Ta2NbCo9 in P-3m1, (0001)-oriented surface, 18.9 Å film / PBEsol / density of states within about 0.2 eV of the Fermi level 1.280 states/eV per atom
RhO2 in P42/mnm, (100)-oriented surface, 6.7 Å film / PBE / density of states within about 0.2 eV of the Fermi level 0.915 states/eV per atom
SiSn in Pmma, Sb substituting for Sn, 1 in 16 / r2SCAN / substitution energy 0.5 eV
AgO4I in I-42m / PBE (remark: doubtful) / formation energy -0.1 eV per atom
Hf3Nb5C5N3 in Amm2 / PET-MAD-S 1.6 (machine-learned potential) / bulk modulus 259 GPa
W2MoGe2Si4 in Imm2, (010)-oriented surface, 9.8 Å film / PBE / calculated band gap 0.0 eV
Si2Ge5C in P3m1, neutral missing Ge atom (site 2 of 5), 32-atom cell / PBEsol / density of states within about 0.4 eV of the Fermi level 0.232 states/eV per atom
ordered ZnS0.75Se0.25 in P3m1, (11-20)-oriented surface, 9.6 Å film / PET-OMat-S+D3(BJ) (machine-learned potential) / surface energy 0.6 J/m²
Fe7Co4Ni3 in P4/mmm / PBEsol / lattice constant a 2.854 Å / lattice constant c 18.90 Å
perovskite MgGeO3 in Pnma, (001) surface, 5.0 Å film / LAK / electron affinity 3.6 eV
MgBeO2 in P3m1, (11-20)-oriented surface, 10.5 Å film / HSE06@PBE / ionization energy 6.6 eV
AgSbTe2 in R-3m, (11-20)-oriented surface, 6.5 Å film / PBE / surface energy 0.4 J/m²
NaBiCl4 in C2/m / LDA (remark: doubtful) / hole mass (harmonic mean over directions) 2.027 m_e
wurtzite SiGe in P63mc, neutral Ge vacancy, 36-atom cell, Ge-rich / PBE / formation energy 3.2 eV
monoclinic InGaO3 in C2/m, (100)-oriented surface, 12.7 Å film / LDA / ionization energy 7.1 eV
wurtzite SnC, (10-10)-oriented surface, 15.4 Å film, hydrogen-capped / PBEsol / calculated smallest direct gap 1.488 eV
MnP-type ZrTe, (010)-oriented surface, 7.5 Å film / PBEsol / surface energy 1.1 J/m²
alpha-GeSe in Pnma, sheet, 1 layer / PBEsol / electron affinity 3.5 eV; vs lab value: GeSe (Pnma): electron affinity 4.27 eV (ionisation energy less the band gap)
ordered Hf0.5Zr0.5Br4 in P2 / PBE+D3(BJ) / volume 32 Å³ per atom
InGa3Se2S2 in P3m1, In-site Pb, 1 in 4 / PET-OMat-S+D3(BJ) (machine-learned potential) / substitution energy 1.3 eV
KBi2 in Fd-3m / PBEsol (remark: doubtful: the k-mesh, or the interpolation on it, may be too coarse) / volume 35 Å³ per atom
LaY in R3m, (11-20)-oriented surface, 5.5 Å film / PET-OMAD-S (machine-learned potential) / surface energy 0.8 J/m²
Zr2SiGe in Pmn21, (010) surface, 21.0 Å film / optB88-vdW / work function 3.0 eV
Mg3Cd4Hg2Zn3S12 in P31m / LDA / hole mass (harmonic mean over directions) 0.385 m_e
wurtzite BP in P63mc, (11-20) surface, 14.4 Å film / LAK / ionization energy 5.5 eV
GdYIn2O6 in Cm / SevenNet-0 (machine-learned potential) / shear modulus (Hill average) 26.83 GPa / Young's modulus (Hill average) 74.47 GPa / highest zone-centre vibration of the computed cell 585.1 cm⁻¹
La3Si2 in P4/mbm / r2SCAN / density of states within about 0.4 eV of the Fermi level 0.928 states/eV per atom
Ba2BiTaO6 in C2/m / r2SCAN / formation energy -2.8 eV per atom
Cs2CaZnBr6 in Fm-3m / PET-MAD-S 1.6 (machine-learned potential) / volume 33 Å³ per atom
WMoS3Se in R3m, Se-site Sb, under -1.5% of biaxial strain in the (0001) plane (on the ordered crystal's own axes), 1 in 4 / LDA (remark: doubtful: it includes the strain energy of another functional's geometry) / substitution energy 2.3 eV
FeMoPSb in Pm, Mo-site W (site 2 of 2), 25% W / WC / density of states within about 0.4 eV of the Fermi level 0.791 states/eV per atom / spin polarisation near the Fermi level -14.81 % / net spin moment of the cell 2.469 μB / largest spin moment on one atom 0.962 μB
ordered CdAs0.5P1.5 in C2 / PET-OMat-S+D3(BJ) (machine-learned potential) / shear modulus (Hill average) 21.83 GPa / Young's modulus (Hill average) 56.36 GPa / highest zone-centre vibration of the computed cell 447.7 cm⁻¹ / energy of mixing from CdAs2 and CdP2 in the I4122 structure 10.63 meV/atom / Poisson's ratio (Hill average) 0.291 / longitudinal speed of sound in a polycrystal 3.924 km/s